Within hybrid DFT (HSE06), Mo4C3 in Cmmm is found to have a computed electronic band gap of 0.00 eV. Within DD-r²SCANH, AlYLa$_{2}$O$_{6}$ in R$\bar{3}$ is found to have a computed electronic band gap of 6.99 eV. Zn$_{3}$Pt in P4/mmm was studied in HISS, where its computed electronic band gap equals 0.00 eV. Within DFT (r2SCAN), SrAu2ZnAl2 in C2/m is found to have a computed electronic band gap of 0.00 eV. Within HISS, InZnBa in C2/m is found to have a computed electronic band gap of 0.00 eV. Within DFT-PBEsol, BaLi$_{2}$SbP in I4mm is found to have a computed electronic band gap of 0.00 eV. PtCu in P4/mmm was studied in DFT (r2SCAN), where its computed electronic band gap equals 0.00 eV. CaBa$_{3}$Te$_{4}$ in P4/mmm was studied in DD-RSH-CAM, where its computed electronic band gap equals 2.66 eV. Within hybrid DFT (HSE06), Pt2Ag3 in Immm is found to have a computed electronic band gap of 0.00 eV. Within hybrid DFT (HSE06), Zn$_{2}$SeTe in P3m1 is found to have a computed electronic band gap of 1.44 eV. Experiment gives ZnSe0.5Te0.5 (alloy, F-43m) a band gap of 2.3 eV. IrLaNaSr$_{2}$ in P4/mmm (lattice parameters set to Sr$_{2}$CaLaIr values) was studied in revTPSS, where its computed electronic band gap equals 0.00 eV. Hf3ZrCN3 in P4/mmm was studied in HISS, where its computed electronic band gap equals 0.00 eV. Within hybrid DFT (HSE06), ScInRb$_{2}$S$_{4}$ in P2/m is found to have a computed electronic band gap of 2.40 eV. ZrAg$_{3}$NaSe$_{4}$ in P$\bar{4}$3m was studied in hybrid DFT (HSE06), where its computed electronic band gap equals 2.16 eV. ScInSnAl in Pmmm was studied in hybrid DFT (HSE06), where its computed electronic band gap equals 0.00 eV. Within hybrid DFT (HSE06), AuCsC$_{2}$ in P4/mmm is found to have a computed electronic band gap of 2.88 eV. yttrium borate in P2$_{1}$/m was studied in MS-PBEl, where its computed electronic band gap equals 4.91 eV. Within DD-r²SCANH, TiZrGe$_{2}$O$_{8}$ in Immm (at 5 GPa) is found to have a computed electronic band gap of 3.93 eV. NbHf$_{2}$C$_{2}$N in I4mm was studied in PBEsol+DMFT, where its computed electronic band gap equals 0.00 eV. Within M11, MgCaLi$_{2}$Br$_{4}$Cl$_{2}$ in P1 (ε_[010] = +2%, uniaxial) is found to have a computed electronic band gap of 10.59 eV. Ca2Sn3 in Immm was studied in hybrid DFT (HSE06), where its computed electronic band gap equals 0.00 eV. SnHfSe$_{2}$Te$_{2}$ in C2/m was studied in HSE12+SOC, where its computed electronic band gap equals 0.00 eV. Cu$_{2}$AgIr in Pmm2 was studied in r²SCAN+SOC, where its computed electronic band gap equals 0.00 eV. Within hybrid DFT (HSE06), Al$_{2}$GaInO$_{6}$ in R$\bar{3}$ (ε_[0001] = -0.5%, uniaxial) is found to have a computed electronic band gap of 5.02 eV. InHg$_{2}$AgTe$_{3}$Se in Cm was studied in MS0, where its computed electronic band gap equals 0.00 eV. Within DFT (r2SCAN), Hg$_{3}$CdS$_{3}$Se in R3m is found to have a computed electronic band gap of 0.00 eV. Within RS-DDH, cristobalite-type PNO in I2$_{1}$2$_{1}$2$_{1}$ (ε_[100] = +1.6%, uniaxial) is found to have a computed electronic band gap of 8.19 eV. Within r²SCAN+SOC, HfYN in P$\bar{6}$m2 is found to have a computed electronic band gap of 0.00 eV. GaInB$_{2}$N$_{4}$ in I$\bar{4}$2m was studied in DFT (LDA), where its computed electronic band gap equals 2.03 eV. rhombohedral barium titanate (ε_[11$\bar{2}$0] = +2.25%, uniaxial) was studied in optB88-vdW, where its computed electronic band gap equals 2.32 eV. In experiments on unstrained BaTiO3 (P4mm), the band gap is 3.2 eV. Within DFT (r2SCAN), Mo$_{2}$WO$_{8}$ in P$\bar{3}$m1 (biaxially strained by +3% in the (0001) plane, cell otherwise fixed) is found to have a computed electronic band gap of 0.00 eV. monoclinic zirconia in P2$_{1}$/c was studied in hybrid DFT (HSE06), where its computed electronic band gap equals 5.21 eV. In the lab, it shows a band gap of 5.5 eV.